DFT results

formula	symmetry	case	theory	result	measured
Hg₃S₂Te	Cc	(010)-oriented surface, 13.0 Å film	HSE06	calculated minimum vertical band gap 1.052 eV	-
In₄GaNAs₄	I-4	(100)-oriented surface, 18.2 Å film	r2SCAN+D4	calculated minimum vertical band gap 0.795 eV	-
SrZnO2	P3121	(10-10) surface, 11.4 Å film	HSE06	calculated minimum vertical band gap 3.515 eV	SrZnO2 (Pnma): band gap = 3.95 eV (nanostructure, optical absorption edge)
HfGeO₄	I4₁/amd	-	HSE06	calculated minimum vertical band gap 6.292 eV	-
RbSrSb	P4/nmm	-	HSEsol	calculated minimum vertical band gap 1.764 eV	-
Ga5P2Sb3	Imm2	(100) surface, 6.2 Å film	r2SCAN-L	calculated minimum vertical band gap 0.538 eV	GaP0.40Sb0.60 (alloy, zinc blende, F-43m): band gap = 1.04 eV (film, 300 K, spectroscopic ellipsometry)
Ca₂BN₂F	Pnma	-	r2SCAN	calculated minimum vertical band gap 3.442 eV	-
Sr₂ZnO₃	C2/c	-	HSE12s	calculated minimum vertical band gap 4.494 eV	-
Pb₄SnSSe₄	I4/m	(110)-oriented surface, 13.5 Å film	HSE06	calculated minimum vertical band gap 1.303 eV	-
ZnTe	R-3m	nanosheet, 3 layers	HISS	calculated minimum vertical band gap 2.121 eV; orientationally averaged effective hole mass (harmonic average) 0.311 mₑ	bulk ZnTe (cubic, F-43m): band gap = 2.28 eV (300 K, direct)
RbNbCl₆	R-3	(11-20)-oriented surface, 14.1 Å film	N12-SX	calculated minimum vertical band gap 3.514 eV	-
KTlCl4	I41/a	(101) surface, 12.6 Å film	LDA	calculated minimum vertical band gap 2.477 eV	-